Calculated properties

DFT-HSE06 run on Ba2 In1 Sn1(100) surface [#11], outermost layer In, subsurface Ba, from the bulk band edges finished: conduction band minimum below the vacuum level = 2.86 eV
DFT-r2SCAN run on Ba1 Pt2 S3 [#92] finished: cell volume per atom = 24.0 Å^3/atom [experiment: volume 23.55 Å³/atom (diffraction)]
DFT-r2SCAN run on Cu7Ag [Cmmm], (201) surface, ending in Cu7Ag over Cu7Ag finished: workfunction = 4.77 eV
r2SCAN with HSE06 band edges run on Hf3N4 [C2/m], Hf vacancy, site 2a at 0 0 0, in the growth that favours it most finished: defect formation energy of the +2 charge state for E_F at the valence band edge = 6.22 eV, defect formation energy of the +1 charge state for E_F at the valence band edge = 6.39 eV, defect formation energy of the -4 charge state for E_F at the valence band edge = 11.18 eV
r2SCAN with HSE06 band edges run on Ca2 O6 Sb1 Sc1 [#14], Mg_Sc defect (remark: further charges may be stable) finished: FWHM at 300 K of the luminescence from electron capture by a centre of charge 0 = 0.67 eV
DFT-r2SCAN run on Rh1 Sr2(110) surface [#225], outermost layer Rh1 Sr2, subsurface Rh1 Sr2 finished: surface energy = 0.62 J m-2
r2SCAN+U run on CrF3 [R-3c], (11-20) surface, ending in 2 F over F, from the bulk band edges finished: conduction band minimum below the vacuum level = 5.43 eV
r2SCAN+rVV10 run on Ag2 Ge1 Hg1 S2 Se2(010) surface [#42], outermost layer half a plane of Ag, subsurface Se finished: mean in-plane tensile surface stress = 0.4 N/m
r2SCAN+U+rVV10 run on Cl2 Ti1 [#164] finished: layer thickness z_max − z_min from atomic coordinates = 2.80 Å, monolayer strain on release from the crystal = 0.0 %, bulk interlayer spacing = 5.79 Å, distance of closest approach between atoms of different layers = 3.68 Å
r2SCAN with HSE06 band edges run on LiSr2(CN2)Br3 [Fd-3m], interstitial Br finished: number of unpaired electrons in the +1 charge state = 0.00, number of unpaired electrons in the 0 charge state = 1, number of unpaired electrons in the -1 charge state = 0.00
DFT-HSE06 run on In1 P1, S_P–S_P complex finished: magnetic moment (q = +2) = 0 μB
r2SCAN+U run on CaTi2O4 [Cmcm] finished: ΔE_f = -3.28 eV per atom
r2SCAN with HSE06 band edges run on Ca1 Ga2 O4 [#33], V_Ga defect, Wyckoff site 4a, x = 0.15, y = 0.24, z = 0.35 (remark: further charges may be stable) finished: zero-phonon energy for hole capture at a centre of charge -3 = 2.47 eV, relaxation energy E_rel (hole capture, initial charge -3) = 0.76 eV, average phonon energy for hole capture in charge state -3 = 43 meV, lower limit of the Huang-Rhys parameter for hole capture at q = -3 = 17.7, classical barrier ΔE_b for non-radiative hole capture in the -3 charge state = 0.96 eV, E_em (radiative h⁺ capture, initial charge -3) = 1.71 eV
DFT-r2SCAN run on Hf6C5 [C2/m], (10-1) surface, ending in Hf6C5 over Hf6C5 finished: mean in-plane tensile surface stress = 2.8 N/m
DFT-r2SCAN run on Cd1 Cu2 S3 Si1 Te1(110) surface [#8], outermost layer half a plane of Cd, subsurface Te and, on the other side, outermost layer half a plane of Cd, subsurface S finished: avg. surface energy γ_s = 0.43 J m-2, directionally averaged mean tensile surface stress f = 0.5 N/m
DFT-r2SCAN run on As2 Cu5(110) surface [#72], outermost layer half a plane of Cu, subsurface As and Cu finished: outward relaxation of surface Cu atoms relative to the slab center = -1.37 Å
DFT-HSE06 run on orthorhombic Sr2Si [Pnma], P on Si's site (remark: further charges may be stable) finished: E(+1/0) - E_VBM = 0.82 eV, donor ionization energy (+1/0) = 0.00 eV
DFT-HSE06 run on B12 H12 Sr1(11-20) surface [#159], outermost layer H (out of BH2), subsurface H (out of BH), H, B (out of BH), H, B, B, BH (out of BH2) and BH, from the bulk band edges finished: ionization potential = 8.57 eV
DFT-r2SCAN run on C2 O1 Ti3(001) surface [#12], outermost layer half a plane of CO2, subsurface 3 Ti finished: surface energy = 2.59 J m-2
DFT-r2SCAN run on Ag2 O8 Pd1 S2(011) surface [#2], outermost layer Ag, subsurface O finished: mean in-plane tensile surface stress = -0.4 N/m
DFT-HSE06 run on Cu2CdSiTeSe3 [Cm], Te vacancy finished: E(+2/0) - E_VBM = 0.14 eV, E_CBM - E(+2/0) = 1.24 eV
DD-RSH-CAM run on Al3 Ga1 N4 [#31], Si_Al defect, Wyckoff site 2a, x = 0, y = 0.83, z = 0.5 finished: E(+1/0) - E_VBM = 5.68 eV, donor ionization energy (+1/0) = 0.06 eV
DFT-HSE06 run on Bi4(P2Se6)3 [P-1], (-111) surface, ending in 6 Se over Se, from the bulk band edges finished: conduction band minimum below the vacuum level = 4.14 eV
DFT-r2SCAN run on η-AuSn4 [Ccce], dilute Mg solute (remark: it replaces Sn) finished: enthalpy of dissolution per solute atom at saturation = 0.45 eV, ΔV on adding the solute = -6.0 Å³ per solute atom